RbAsF6 (R-3): calculated and measured properties

Lattice constant a. Measurements give 7.497 Å (single crystal, single-crystal X-ray diffraction). Calculations give 7.553 Å with PBEsol, 7.461 Å with r2SCAN and 7.754 Å with PBE.

Lattice constant c. Experiment gives 7.589 Å (single crystal, single-crystal X-ray diffraction). Calculations give 7.719 Å with PBE, 7.501 Å with PBEsol and 7.483 Å with r2SCAN.